AFQMC predicts that rock-salt AgCl (space group Fm-3m) has a cell volume per atom of 21.2 Å³ per atom. As measured, AgCl (Fm-3m) has a volume of 21.33 Å³/atom (diffraction).
PBEsol predicts that tetragonal RhPtB2 (space group I-4m2) has a ΔE_f of -0.03 eV/atom.
PBEsol predicts that monoclinic LuSr2SbO6 (space group C2/m) has a Hill-averaged shear modulus G_H of 72.01 GPa, a Young's modulus (Voigt–Reuss–Hill average) of 185.7 GPa, a Poisson's ratio (Voigt–Reuss–Hill average) of 0.289, a longitudinal sound velocity v_l (polycrystalline) of 5.925 km s⁻¹ and a transverse wave speed c_T in a polycrystalline solid of 3.227 km s⁻¹.
GW (G0W0 from HSE06) predicts that rhombohedral AgYOTe (space group R-3m) has a calculated minimum direct band gap of 1.211 eV.
SCAN+rVV10 predicts that ZrSe3 (space group P21/m) has a cell volume per atom of 24.1 Å³ per atom. Measurements on it find a volume of 23.89 Å³/atom (diffraction).
r²SCAN predicts that hexagonal GaTi2N (space group P6_3/mmc) has an ab-plane electron-phonon resistivity at 300 K of 21.07 μΩ·cm, a 300 K lattice-scattering resistivity along c of 24.10 μΩ·cm, an electron-phonon coupling parameter of 0.293 and an electronic mean free path ℓ at 300 K of 7.600 nm.
PBEsol+SOC gives orthorhombic GaMn (space group Cmcm) (+1.2% shear strain between [100] and [010]) a net magnetic moment μ of 1.41 Bohr magnetons per atom.
r²SCAN gives Cr2Mn3Al (space group P4/mmm) (-1.5% biaxial strain in the (001) plane) a calculated VBM–CBM gap of 0.00 eV.